Simulation summary

| Formula | Symmetry | System | Theory | Volume [Å³/atom] | observed |
|---|---|---|---|---|---|
| tetragonal AlKO4Si | I-4 | - | r2SCAN meta-GGA | 15.4 | AlKO4Si (P63): volume = 14.32 Å³/atom (diffraction) |
| orthorhombic AsNiTa | Pnma | - | r2SCAN meta-GGA | 14.0 | - |
| monoclinic I6TcV | Cc | - | r2SCAN+rVV10 | 36.0 | - |
| triclinic Ba5F10H2Se3 | P1 | - | r2SCAN+rVV10 | 18.1 | - |
| trigonal PtS2Zr | P3m1 | - | r2SCAN meta-GGA | 19.5 | - |
| cubic CIrLu | P2_13 | - | DFT (PBE) | 14.8 | - |
| orthorhombic ClNZn2 | Pna2_1 | - | DFT (PBE) | 17.8 | - |
| monoclinic BrCl2CrNa | Cc | - | r2SCAN+rVV10 | 23.0 | - |
| cubic C3NTa4 | Pm-3m | - | r2SCAN meta-GGA | 11.0 | - |
| rhombohedral rubidium hexafluoroantimonate | R-3 | - | r2SCAN+rVV10 | 15.3 | - |
| AlGeSe | P63mc | - | r2SCAN+rVV10 | 24.2 | - |
| tetragonal Fe2NiPd | I4/mmm | - | r2SCAN meta-GGA | 12.5 | - |
| LaFeNi4 | Cmmm | - | DFT (PBE) | 14.7 | - |
| RbCrO2 | R-3m | - | r2SCAN meta-GGA | 13.0 | - |
| cubic H6IrMg2 | Fm-3m | - | r2SCAN meta-GGA | 8.0 | - |
| orthorhombic B4CeNi | Cmmm | - | r2SCAN meta-GGA | 10.1 | - |
| rhombohedral H3PS | R3m | - | r2SCAN+D4 | 14.9 | - |
| cubic Ba2CrNbO6 | Fm-3m | - | DFT (PBE) | 13.2 | - |
| norrishite (K0.5Li0.5MnSi2O6) | - | - | r2SCAN+U | 11.8 | volume = 11.74 Å³/atom (diffraction) |
| rhombohedral O6Os2Pb | R-3m | - | r2SCAN meta-GGA | 12.5 | - |
| Al2Si2O7 | P-1 | no spin | r2SCAN meta-GGA | 10.4 | - |
| monoclinic CrMo2O8 | C2/m | - | r2SCAN+U | 14.4 | - |
| cubic GdNiSn | F-43m | - | r2SCAN meta-GGA | 22.1 | GdNiSn (Pnma): volume = 20.76 Å³/atom (diffraction) |
| SrNb2O6 | P63/mcm | - | r2SCAN meta-GGA | 14.5 | SrNb2O6 (P21/c): volume = 13.18 Å³/atom (diffraction) |
| rhombohedral IrMn3Rh3Sb | R3m | - | r2SCAN+rVV10 | 14.6 | - |
| NiWO4 | P42/m | - | DFT (PBE) | 23.2 | NiWO4 (P2/c): volume = 10.65 Å³/atom (diffraction) |
| trigonal CoLi5Ni2Si4 | P-3m1 | - | r2SCAN meta-GGA | 11.6 | - |
| cubic BaO6Ru2 | Fm-3m | - | r2SCAN+rVV10 | 12.9 | - |
| SrMn4Al8 | I4/mmm | - | r2SCAN meta-GGA | 16.5 | - |
| monoclinic Bi2PtRh3Sb2 | Pm | non-spin-polarized | r2SCAN meta-GGA | 20.5 | - |
| rhombohedral B2F2LiNaO3 | R32 | - | r2SCAN meta-GGA | 9.0 | - |
| tetragonal Br5Sn2Tl | I4/mcm | - | HSE06+D3 | 30.9 | - |